Computed values

1. PdAuZnGa [P4/nmm]: DFT (r2SCAN) density 12.04 g/cc, E_coh per atom 3.32 eV per atom, DOS at the Fermi level 0.277 per eV per atom
2. Ge7Sn-on-Ge heterostructure at a strain of −1.2%: VASP (PBE) (remark: positive if it keeps its carrier in the second material) valence-band discontinuity ΔEV -0.218 eV, conduction-band offset ΔEc -0.277 eV
3. MgCo6P4 [P-6m2]: DFT (r2SCAN) volume per atom 11.2 A^3/atom [experimental value: volume 11.62 Å³/atom (diffraction)]
4. NpAl2Si [P4/mmm]: DFT (r2SCAN) maximum local magnetic moment 3.34 μB, magnetisation μ0M 0.00 T, absolute spin polarisation at the Fermi level 0.0 %, energy change from FM to the most stable non-FM ordering -63.9 meV per magnetic atom
5. PtCdSb [F-43m]: DFT (r2SCAN) volume per atom 22.0 A^3/atom
6. Pt2Ga3 [P-3m1]: DFT (r2SCAN) density 12.15 g/cc, energy above the convex hull of competing phases 19 meV per atom, E_coh per atom 4.61 eV per atom, DOS at the Fermi level 0.24 per eV per atom
7. DyBi3O6(14-50) [R-3]: DFT (r2SCAN) surface energy 0.42 J m-2
8. sulvanite Cu3NbSe4 [P-43m]: an optimally tuned hybrid (PBE-based, with a spin-orbit correction) min. direct gap minus Eg (optimally tuned hybrid DFT) 0.55 eV
9. −1.5% strained Pd3Ag/Ru(0001) surface at 200 °C: VASP (RPBE) εd -2.13 eV, minimum energy change for swapping with a second-layer atom 1.50 eV, C–O stretch frequency of on-top CO 2054 cm^-1, adsorbed CO coverage 0.078 ML
10. Ge, doped with 10^19.88 cm⁻³ Ga, grown at 800 °C: our DFT code (r²SCAN) (remark: an upper limit) decimal logarithm of the compensation charge density in cm⁻³ 12
11. Mg3ZnO4(110) [Pm-3m]: DFT (r2SCAN) surface energy 1.61 J m-2
12. La2Cu2Ag [I4/mmm]: DFT (PBE) heat of formation -0.04 eV per atom
13. BaAlGe [P-6m2]: DFT (r2SCAN) magnetic moment 0.00 Bohr magnetons per atom
14. La2GeI2 [R-3m]: rev-vdW-DF2 volume per atom 37.1 A^3/atom [experimental value: volume 37.51 Å³/atom (diffraction)]
15. MgIn2Se4 [I-4]: r²SCAN+rVV10 heat of formation -0.91 eV per atom
16. aluminum-doped 4H-SiC with a doping concentration of 10^20 cm⁻³, annealed at 1600 °C after growth at 2100 °C, an anion share of 1 and a hydrogen pressure of 10^−4 bar: VASP (PBEsol) (remark: hydrogen from H2 or its compound with the anion, whichever gives it the lower chemical potential) log₁₀ of the hole density in cm⁻³ 19.40, EA − EV 0.160 eV, log₁₀ of the solubility C_sol in cm⁻³ 20.62, chemical potential excess over saturation -0.607 eV